HfWN2 in P-3m1, -0.5% biaxial strain in the (10-10) plane
functional: SevenNet-l3i5 (machine-learned potential)
volume: 11.2 Å³ per atom

GeSiC2 in R3m
functional: PBE0@PBE
theoretical band gap: 2.94 eV

trigonal Sr$_{3}$MgNb$_{2}$O$_{9}$ in No. 164
functional: DFT (PBE)
energy of formation: -2.92 eV per atom

δ-TiH2 in Fm-3m
functional: WC
density of states within about 0.2 eV of the Fermi level: 0.580 states/eV per atom
mean Fermi velocity: 1.913 10⁵ m/s

In2Al3As2Sb3 in Cm
functional: PET-OMat-S (machine-learned potential)
lowest optical phonon at the zone centre (negative if imaginary): 38.66 cm⁻¹

Fe3Co2Ni in P-3m1
functional: DFT (PBEsol)
energy of formation: 0.02 eV per atom

rhombohedral ordered GeSe$_{0.5}$Te$_{0.5}$ in No. 166
functional: HSE06@PBE
theoretical band gap: 0.45 eV

Rh2Co4CuAl7 in Amm2, +3.6% shear strain between [100] and [010]
functional: MACE-MPA-0 (machine-learned potential)
energy relative to the unstrained cell: 6.109 meV/atom
shear stress: 4.393 GPa

monoclinic ordered Mg$_{0.125}$Cd$_{0.875}$Se$_{0.375}$Te$_{0.625}$ in No. 8, uniaxial [010] strain of +0.5%
functional: DFT (PBE)
volume: 33.5 Å³ per atom

trigonal HfNbN$_{2}$ in No. 156, constrained to the TiNbN$_{2}$ lattice
functional: DFT (PBE)
density of states within about 0.2 eV of the Fermi level: 0.640 states/eV per atom
mean Fermi velocity: 3.035 10⁵ m/s

rhombohedral LiIn in No. 166
functional: optB88-vdW
energy of formation: -0.19 eV per atom

hexagonal PdSe$_{2}$ in No. 194
functional: DFT (PBEsol)
remark: doubtful: it includes the strain energy of another functional's geometry
energy relative to the pyrite structure: 227.9 meV/atom

trigonal VMoN$_{2}$ in No. 164, biaxial ε$_{∥}$ = -3%, (0001) plane
functional: DFT (PBEsol)
strain normal to the (0001) plane: 1.453 %

L10 CoNi in P4/mmm
functional: rev-vdW-DF2
remark: without LO-TO splitting
top optical phonon: 272 cm⁻¹

trigonal ordered Ge$_{0.75}$Si$_{0.25}$ in No. 156, shear strain of +4.5% between the [0001] and [11$\bar{2}$0] directions
functional: SCAN
theoretical smallest direct gap: 0.190 eV

rhombohedral ordered Mg$_{0.5}$Zn$_{0.5}$GeO$_{3}$ in No. 146, biaxial ε$_{∥}$ = -2%, (0001) plane
functional: DFT (PBEsol)
lattice constant a: 4.870 Å
lattice constant c: 14.02 Å
density: 5.725 g/cm³
mean distance to the nearest neighbour: 1.884 Å
shortest distance from Zn to its first shell of neighbours: 1.974 Å
longest distance from Zn to its first shell of neighbours: 1.974 Å

monoclinic Ce$_{3}$ZrO$_{8}$ in No. 12
functional: MACE-MPA-0+D3(BJ) (machine-learned potential)
shear modulus (Hill average): 68.85 GPa
Young's modulus (Hill average): 184.9 GPa
Poisson's ratio (Hill average): 0.343
longitudinal speed of sound in a polycrystal: 6.451 km/s
transverse speed of sound in a polycrystal: 3.156 km/s
elastic Debye temperature: 451.1 K

orthorhombic Ga$_{2}$AlAs$_{3}$ in No. 44, biaxial ε$_{∥}$ = -1%, (001) plane
functional: DFT-LDA
volume: 22.0 Å³ per atom

orthorhombic Ta$_{2}$TiMoS$_{8}$ in No. 25, biaxial ε$_{∥}$ = +0.5%, (010) plane
functional: rev-vdW-DF2
volume: 19.1 Å³ per atom

open-framework Si (Si24), uniaxial [010] strain of -1.2%
functional: HSE06@PBE
theoretical smallest direct gap: 1.080 eV
observed: unstrained Si (Cmcm): smallest direct gap = 1.51 eV (single crystal, optical absorption)

trigonal ordered CdS$_{0.5}$Se$_{0.5}$ in No. 156, biaxial ε$_{∥}$ = -3%, (0001) plane
functional: HSE06@PBE
theoretical band gap: 1.51 eV

trigonal SrLa$_{2}$Sn$_{3}$O$_{9}$ in No. 164, pressurized to 10 GPa
functional: DFT (PBEsol)
lattice constant a: 5.732 Å
lattice constant c: 7.017 Å
density: 7.199 g/cm³
mean distance to the nearest neighbour: 2.167 Å
shortest distance from O to its first shell of neighbours: 2.005 Å
longest distance from O to its first shell of neighbours: 2.044 Å

orthorhombic Fe$_{5}$Co$_{3}$Ni$_{2}$ in No. 65
functional: SevenNet-l3i5 (machine-learned potential)
shear modulus (Hill average): 74.97 GPa
Young's modulus (Hill average): 203.2 GPa

rhombohedral CuGaO$_{2}$ in No. 160, pressurized to 3 GPa
functional: DFT (PBE)
lattice constant a: 3.271 Å
lattice constant c: 15.78 Å
density: 5.632 g/cm³
mean distance to the nearest neighbour: 1.914 Å
shortest distance from Ga to its first shell of neighbours: 1.855 Å
longest distance from Ga to its first shell of neighbours: 1.974 Å
observed: CuGaO2 (R-3m) at ambient pressure: density = 6.034 g/cm³ (X-ray)